calcite LuBO3 (R-3c)
functional: PBEsol ΔSCF, scaled to measurement
estimated position of the lowest-energy 4f–5d absorption of trivalent cerium: 3.74 eV